First-principles data

formula	symmetry	system	observed	theory	remark	result
alpha-Ta2C	P-3m1	-	a = 3.105, c = 4.944 Å (hcp)	r²SCAN	-	cell length a 3.110 Å; c-axis length 4.944 Å
AgIn2	Fm-3m	-	-	r²SCAN	-	cell length a 6.615 Å
Sr3Pd2Al9	Immm	Sn on the Al site (4-fold site), 5.56% Sn	-	r²SCAN	-	cell length a 4.454 Å; b 10.47 Å; c-axis length 12.88 Å; ⟨d⟩ from the doped site to its 4 NNs 2.822 Å; change in average atomic volume 1.677 %
W2MoVSe8	Pmm2	Nb on the W site (site 2 of 2), 1 in 4	-	r²SCAN+rVV10	-	cell length a 3.328 Å; b 12.84 Å; c-axis length 5.777 Å; ⟨d⟩ from the doped site to its 6 NNs 2.567 Å; change in average atomic volume 0.641 %
ZrTiS2Se2	P2/m	-	-	r²SCAN+D3(BJ)	-	cell length a 5.962 Å; b 3.595 Å; c-axis length 6.242 Å; calculated density 4.483 g/cm^3; avg. NN distance rNN 2.507 Å; average distance between Zr and its 6 nearest neighbours 2.623 Å
HfZr3Ta2N6	Cm	S on the N site (next to 2 Hf, 2 Ta and 2 Zr), 1 in 18	-	r²SCAN	-	cell length a 12.40 Å; b 3.115 Å; c-axis length 7.769 Å; ⟨d⟩ from the doped site to its 6 NNs 2.409 Å; change in average atomic volume 2.744 %
fluorite-type PtAl2	-	Si on the Pt site, 1 in 8	-	r²SCAN	-	cell length a 5.906 Å; ⟨d⟩ from the doped site to its 8 NNs 2.611 Å; change in average atomic volume 0.112 %
TlSe-type InGaTe2	I4/mcm	Se substituting for Ga, 1 in 8	-	r²SCAN	-	cell length a 8.506 Å; c-axis length 6.854 Å; ⟨d⟩ from the doped site to its 4 NNs 2.834 Å; change in average atomic volume 0.078 %
SbTe	P-3m1	Ti on the Sb site (site 3 of 3), 1 in 18	-	r²SCAN+D3(BJ)	-	cell length a 4.314 Å; c-axis length 23.36 Å; ⟨d⟩ from the doped site to its 3 NNs 2.855 Å; change in average atomic volume -2.020 %
RuO2	Pa-3	Cr substituting for Ru, 1 in 8	-	r²SCAN	doubtful	cell length a 4.837 Å; ⟨d⟩ from the doped site to its 6 NNs 1.987 Å; change in average atomic volume -0.072 %
Y2PdGa	Fm-3m	Hf on the Y site, 1 in 16	-	r²SCAN	-	cell length a 7.074 Å; ⟨d⟩ from the doped site to its 8 NNs 2.807 Å; change in average atomic volume -0.592 %
Sc4Rh2CuZn	R-3m	-	-	r²SCAN	-	cell length a 4.592 Å; c-axis length 22.50 Å; calculated density 6.241 g/cm^3; avg. NN distance rNN 2.785 Å; minimum atomic pair distance r_min 2.772 Å
InSn3	P-6m2	-	-	PBEsol	-	cell length a 3.280 Å; c-axis length 11.22 Å; calculated density 7.478 g/cm^3; avg. NN distance rNN 3.280 Å; minimum atomic pair distance r_min 3.280 Å
Mg6Ga5N	R-3c	-	-	r²SCAN	-	cell length a 6.546 Å; c-axis length 34.78 Å
Mg2Rh	C2/m	-	-	r²SCAN	-	cell length a 4.490 Å; b 4.489 Å; c-axis length 5.487 Å; calculated density 4.981 g/cm^3; avg. NN distance rNN 2.664 Å; average distance between Rh and its 8 nearest neighbours 2.666 Å
Ag2TeI4	I4/m	P on the Te site, 1 in 4	-	HSE06	-	cell length a 8.243 Å; c-axis length 7.868 Å; ⟨d⟩ from the doped site to its 4 NNs 2.775 Å; change in average atomic volume -1.167 %
GeSi6C	R3m	-	-	r²SCAN	-	cell length a 3.712 Å; c-axis length 36.50 Å; calculated density 2.896 g/cm^3; avg. NN distance rNN 2.193 Å; minimum atomic pair distance r_min 1.899 Å
RaGa2Br6	-	sheet	-	PBEsol	-	cell length a 7.628 Å; thickness between the outermost atoms 4.314 Å
Sn5Ge3Si4	Pm	Ga substituting for Si (next to 2 Ge and 2 Si), 1 in 8	-	r²SCAN	-	cell length a 7.391 Å; b 4.143 Å; c-axis length 10.41 Å; ⟨d⟩ from the doped site to its 4 NNs 2.462 Å; change in average atomic volume 0.377 %
L21 Co2MnGa	-	Sb on the Mn site, 1 in 8	-	r²SCAN	-	cell length a 5.729 Å; ⟨d⟩ from the doped site to its 8 NNs 2.495 Å; change in average atomic volume 2.723 %
Hg6SSe5	P1	P on the Se site (site 5 of 5), 1 in 10	-	r²SCAN	-	cell length a 4.306 Å; b 7.486 Å; c-axis length 11.45 Å; ⟨d⟩ from the doped site to its 4 NNs 2.462 Å; change in average atomic volume -1.564 %
Sc3Hf5N8	R-3m	-	-	r²SCAN	-	cell length a 6.373 Å; c-axis length 15.62 Å; calculated density 10.33 g/cm^3; avg. NN distance rNN 2.245 Å; average distance between Hf and its 6 nearest neighbours 2.244 Å
RuPdGaAl	Pmmm	Cd substituting for Ga, 1 in 8	-	r²SCAN	-	cell length a 3.103 Å; b 4.225 Å; c-axis length 4.227 Å; ⟨d⟩ from the doped site to its 8 NNs 2.696 Å; change in average atomic volume 1.292 %
LaLuSc2O6	Imm2	Hf substituting for Sc, 1 in 6	-	r²SCAN	-	cell length a 5.747 Å; b 8.027 Å; c-axis length 5.591 Å; ⟨d⟩ from the doped site to its 6 NNs 2.082 Å; change in average atomic volume 0.918 %
Ag4InBi	F-43m	-	-	r²SCAN	-	cell length a 7.951 Å
CuHg2GaSe4	I-4	Ni substituting for Ga, 1 in 5	-	r²SCAN	-	cell length a 5.916 Å; c-axis length 11.50 Å; ⟨d⟩ from the doped site to its 4 NNs 2.349 Å; change in average atomic volume -0.870 %
Zr4TiCrN6	P3m1	B substituting for N (site 3 of 6), 1 in 24	-	PBEsol	-	cell length a 3.167 Å; c-axis length 15.03 Å; ⟨d⟩ from the doped site to its 6 NNs 2.286 Å; change in average atomic volume 0.815 %
InGa3Se4	-	sheet	-	r²SCAN	-	cell length a 3.831 Å; b 6.649 Å; thickness between the outermost atoms 5.034 Å
KTiF2Cl2	P4/mmm	-	-	r²SCAN	-	cell length a 3.912 Å; c-axis length 8.255 Å
LaVO4	P21/c	-	b = 7.283 Å (powder XRD at ambient pressure, on the paper's own axes)	HSE06	-	cell length a 6.711 Å; b 7.284 Å; c-axis length 8.393 Å; β (conventional cell) 125.6 deg
Zr2S3	C2/m	-	-	r²SCAN	-	cell length a 6.291 Å; b 10.90 Å; c-axis length 6.345 Å
Ga6AlAs6Sb	R3m	-	-	r²SCAN	-	cell length a 4.057 Å; c-axis length 69.57 Å